First-principles data

crystal, space group, system, functional, result, lab value
rutile TiO2, P42/mnm, "(100) surface, 9.2 Å film", HSE06, ionization potential 8.69 eV, TiO2 (P42/mnm): ionisation energy = 8 eV ((110) face)
TiHf2N3(010) slab, Immm, 4.5 Å thick, r²SCAN+rVV10, density of states within about 0.2 eV of the Fermi level 0.547 states/eV per atom, -
Ni2LaSi(11-20) slab, R-3m, 8.0 Å thick, r2SCAN, density of states within about 0.2 eV of the Fermi level 0.767 states/eV per atom, -
MnFe2Ni3, Pmmm, -, MEAM (force field), volume 11.6 Å³ per atom, -